Computed values

[MACE-MPA-0 (machine-learned potential)] α-tungstic oxide (P4/ncc), +1.2% equibiaxial strain in (001) (remark: doubtful): cell volume per atom = 14.6 Å³/atom [lab value: unstrained WO3 (P4/ncc): volume = 13.74 Å³/atom (diffraction)]
[DFT (PBEsol)] ordered Si₀.₃₇₅Ge₀.₆₂₅ (Pmm2), +0.75% equibiaxial strain in (100): cell volume per atom = 22.1 Å³/atom
[PBE+D3(BJ)] strontiofluorite (strontium fluoride), +1.2% equibiaxial strain in (110): cell volume per atom = 16.9 Å³/atom [lab value: unstrained SrF2 (Fm-3m): volume = 16.26 Å³/atom (diffraction)]
[DFT (r2SCAN)] silicon-I: cell volume per atom = 20.1 Å³/atom [lab value: volume = 20.02 Å³/atom (298 K, diffraction)]
[PET-MAD-S 1.6 (machine-learned potential)] C3 Nb2 Ta1 (R32), uniaxial strain ∥ [0001]: -1.5%: cell volume per atom = 11.5 Å³/atom
[DFT (PBEsol)] Ge2 Pb1 Sn1 (P4̄m2), uniaxial strain ∥ [001]: -2%: cell volume per atom = 29.7 Å³/atom
[DFT (PBEsol)] L21 MnFe₂Si, uniaxial strain ∥ [111]: -2%: cell volume per atom = 10.4 Å³/atom [lab value: unstrained MnFe2Si (Fm-3m): volume = 10.92 Å³/atom (diffraction)]
[DFT-LDA] Cu3 Li1 Ni3 Sn1 (Amm2), -1.6% equibiaxial strain in (100): cell volume per atom = 11.5 Å³/atom